DFT (r2SCAN) run on InSc3N4 [R3m], +1.2% biaxial strain in the (0001) plane finished: volume = 15.0 Å³/atom
DFT (r2SCAN) run on Hg2Be2SeTe3 [#156] finished: enthalpy of formation = -0.26 eV per atom
HISS run on VPt2S6 [#148], ferromagnetic finished: density of states within about 0.4 eV of the Fermi energy = 0.349 states/eV per atom, electron spin polarization in an energy window around EF = 21.14 %
DFT-PBEsol run on Sc5GaTe4 [#87] finished: theoretical band-gap energy = 0.00 eV
PBEsol+D3 run on carbon dioxide-III finished: Voigt–Reuss–Hill shear modulus = 5.42 GPa, aggregate Young's modulus Y (VRH) = 14.34 GPa, polycrystalline Poisson's ratio ν (Hill average) = 0.322; vs measured: CO2 (Pa-3): Poisson's ratio = 0.26 (80 K); CO2 (solid, Pa-3): Young's modulus = 13.12 GPa (80 K)
DD-r2SCANH run on Rb2HgSnSe4 [#121], lattice fixed to that of K2HgSnSe4 finished: theoretical band-gap energy = 2.67 eV
DFT-PBEsol run on TiTaGe [#129], lattice fixed to that of HfTaGe finished: density of states within about 0.2 eV of the Fermi energy = 0.605 states/eV per atom
DFT-PBEsol run on FeIr4In3 [#123], (001)-plane biaxial strain: -2.4% finished: theoretical band-gap energy = 0.00 eV
DFT-PBEsol run on Na4Y2ScInS8 [#12], (100)-plane biaxial strain: +2% finished: absorption edge at α = 10 μm⁻¹ = 2.542 eV, optical reflectivity at a wavelength of 589 nm = 24.05 %, 589 nm refractive index = 2.921, extinction coefficient κ (λ = 589 nm) = 0.090, 193 nm refractive index = 2.011, extinction coefficient κ (λ = 193 nm) = 1.740
DFT (r2SCAN) run on HfCuPb [#62] finished: volume = 19.3 Å³/atom
WC run on nickel disilicide [#225], (001)-plane biaxial strain: +1.5% (remark: without LO-TO splitting) finished: ω_max(Γ) = 357 cm-1
DFT-PBEsol run on Cu2SiTe3 [#44] finished: bulk modulus K = 62 GPa